| Formula | Symmetry | Functional | V/N [Å^3/atom] | measured |
|---|---|---|---|---|
| CsCl-type LiAg | Pm-3m | GGA-PBEsol | 15.0 | volume 15.90 Å³/atom (diffraction) |
| rhombohedral Cd2STe | R3m | GGA-PBE | 31.0 | - |
| trigonal InGaAl4P6 | P3m1 | GFN1-xTB (tight binding) | 22.4 | - |
| zinc-blende SiGe | F-43m | MS2 | 21.4 | - |
| tetragonal AlInP2 | P-4m2 | GFN1-xTB (tight binding) | 23.8 | - |
| monoclinic In3GaN4 | Cm | MACE-MPA-0 (machine-learned potential) | 14.9 | - |
| NaO3Cl | P21/m | vdW-DF-C09 | 13.4 | NaO3Cl (P21/c): volume 14.67 Å³/atom (diffraction) |
| In3Se2S | Cm | PET-OMAD-S+D3(BJ) (machine-learned potential) | 26.4 | - |
| orthorhombic SnSiO4 | Pmmm | rigid-ion Morse (force field) | 10.2 | - |
| theta-aluminum(III) oxide | C2/m | rigid-ion Morse (force field) | 8.9 | volume 9.37 Å³/atom (diffraction) |
| monoclinic SnSiGeO6 | P2 | DFT-LDA | 16.9 | - |
| rhombohedral potassium metaantimonate | R-3 | GGA-PBEsol | 15.5 | volume 15.11 Å³/atom (diffraction) |